Simulation summary

crystal  space group  functional  average volume per atom [Å³/atom]  experiment
SnSeTe  P2_1/m, no. 11  rVV10  31.7  -
Mg2CdHgSe4  Cm  r2SCAN  27.7  -
AlZn2PdPt2Ti3  Amm2, no. 38  MACE-MPA-0 (machine-learned potential)  15.5  -
Ba2As5P  Cm  B3PW91  27.8  -
CsLuTe2  R-3m  HSE06  38.5  -
ordered InP0.5As0.5  P-6m2, no. 187  PET-MAD-S 1.6 (machine-learned potential)  22.2  -
InScZn2K2Cl12  C2, no. 5  PET-MAD-S 1.6 (machine-learned potential)  27.8  -
Ir2La  Fd-3m, no. 227  r2SCAN  19.0  volume = 18.92 Å³/atom (diffraction)
NiSr2  P-1, no. 2  PET-OMat-S (machine-learned potential)  35.9  -
PdIr2Si2  C2/m  BEEF-vdW  14.9  -
BiFeO4  Cmmm, no. 65  HSE12  11.8  -
Ni5Fe  P4/mmm, no. 123  MACE-MPA-0 (machine-learned potential)  11.1  -
ordered In0.25Al0.75P0.5As0.5  Cm, no. 8  r2SCAN  22.9  -
ZrTiNbN3  I4mm  PBEsol  10.6  -
Y3Te2Se  I4/mmm, no. 139  r2SCAN  27.7  -
Bi6AuPtNi2  Pm, no. 6  r2SCAN  24.1  -